At the PET-MAD-S 1.6 (machine-learned potential) level, Cs₂WCl₄I₂ (No. 139) (remark: without LO-TO splitting) shows a top zone-centre optical mode of 314 1/cm.
At the r²SCAN+rVV10 level, HfTi4Se5Te5 (P3m1) shows a heat of formation of -1.08 eV/atom.
According to PET-OMAD-S (machine-learned potential), Mg2NiSe4 (Imma) has an atomic volume of 21.7 Å3/atom.
At the GGA-PBEsol level, FeMn4In5 (P4/mmm) shows a mass per unit volume of 8.717 g/cm³, a ⟨dNN⟩ of 2.805 Å, a length of lattice vector a of 2.905 Å, a c lattice constant of 19.18 Å and a mean distance between the manganese site and the 8 closest atoms of 2.819 Å.
According to vdW-DF-cx, Ag₅Cd₂ (No. 2) has an electronic DOS in a window of about ±0.2 eV centered on the Fermi energy of 0.289 states/eV per atom.
According to r²SCAN+rVV10, SnWS2Se2 (C2/m) has a heat of formation of -0.43 eV/atom.
According to HSE, RbFeGaF₆ (No. 149) has a largest on-site spin moment of 3.643 Bohr magnetons.
At the N12 level, MoPO₅ (No. 15) (under 8 GPa) shows a largest on-site spin moment of 0.802 Bohr magnetons.
At the LDA level, Mn₂HfZr₂S₈ (No. 12) shows a calculated bandgap energy of 0.00 eV.
At the SevenNet-l3i5 (machine-learned potential) level, Al₄V₃C₆ (No. 166) (remark: without LO-TO splitting) shows a top zone-centre optical mode of 879 1/cm.
According to r²SCAN, Ba2SrZr2HfO9 (P-3m1) has an atomic volume of 14.5 Å3/atom.
According to r²SCAN+D3(BJ), C₆H₂Br₂N₂O (No. 19) has a maximum distance from N to its first-shell neighbors of 1.366 Å.
At the r²SCAN level, ordered Cu₂Zn₀.₅Cd₀.₅AlTe₄ (No. 38) (biaxial ε∥ = -0.5%, (001) plane) shows an atomic volume of 27.7 Å3/atom.
At the r²SCAN level, TiHf₂VO₈ (No. 21) (biaxial ε∥ = -1%, (100) plane) (remark: doubtful: the cells may be in different spin or electronic states, so their differences needn't come from the stated change) shows an electronic DOS in a window of about ±0.4 eV centered on the Fermi energy of 0.121 states/eV per atom.
According to MACE-MPA-0 (machine-learned potential), Ga₃In₄As₄Sb₃ (No. 160) has a minimum optical phonon frequency ω_min at the Γ point (imaginary modes negative) of 22.79 1/cm.
At the GGA-PBEsol level, Sm₂NiZnO₆ (No. 12) shows an electronic DOS in a window of about ±0.2 eV centered on the Fermi energy of 1.320 states/eV per atom, a spin polarization near EF of 99.97 % and a largest on-site spin moment of 4.959 Bohr magnetons.
According to GGA-PBEsol, TaTiSi (No. 129) (in the ZrTiSi lattice) has an electronic DOS in a window of about ±0.2 eV centered on the Fermi energy of 0.564 states/eV per atom.
At the GGA-PBEsol level, SrSc₄Ga₅ (No. 123) shows a calculated bandgap energy of 0.00 eV.
At the r²SCAN+D3(BJ) level, CN2OSe2 (P212121) shows a 50th-percentile optical transition energy of 5.419 eV.
At the rev-vdW-DF2 level, pyrite-type platinum diantimonide shows an atomic volume of 23.9 Å3/atom. Experimentally, it has a volume of 22.28 Å³/atom (diffraction).
According to HSE, ordered Mg₀.₅Zn₀.₅Co₂S₄ (No. 216) (biaxial ε∥ = -2%, (111) plane) has a calculated bandgap energy of 1.60 eV.
At the r²SCAN level, La₂Si₂O₇ (lanthanum disilicate) (No. 12) shows a heat of formation of -3.48 eV/atom.
According to mBEEF, NaPuCO5 (P63/mmc) (remark: doubtful: it includes the strain energy of another functional's geometry) has a heat of formation of -2.42 eV/atom.
At the HISS level, LaHO2 (P21/m) (on the lattice of TbHO2) shows a calculated bandgap energy of 6.17 eV.
According to GGA-PBEsol, CuNbO₃ (No. 12) (+0.5% uniaxial deformation along [001]) has an atomic volume of 13.7 Å3/atom. In the lab, unstrained CuNbO3 (C2/m) shows a volume of 13.54 Å³/atom (diffraction).
According to MS2, Al4C2SSe (I-4) has a me* of 0.32 m_e.
According to PBEsol+D3(BJ), GeH3Br (Cmc21) (remark: without LO-TO splitting) has a top zone-centre optical mode of 2118 1/cm.
According to GGA-PBEsol, Tl2Rb2TeSe (C2/c) (on the lattice of Cs2Rb2TeSe) has a ⟨dNN⟩ of 3.549 Å and a mean distance between the thallium site and the 10 closest atoms of 3.923 Å.
At the r²SCAN level, CsInBr₃ (No. 148) (remark: without LO-TO splitting) shows a top zone-centre optical mode of 158 1/cm.
At the LDA level, Ag₂ZnBr₂I₂ (No. 1) shows an atomic volume of 29.2 Å3/atom.
According to rMS-RPBEl, TiAu₄ (No. 62) (remark: doubtful: it includes the strain energy of another functional's geometry) has a total energy with respect to the I4/m structure of 3.81 meV atom⁻¹.
At the PET-MAD-S 1.6 (machine-learned potential) level, In₄Ga₂AlP₇ (No. 160) shows a K0 of 70 GPa.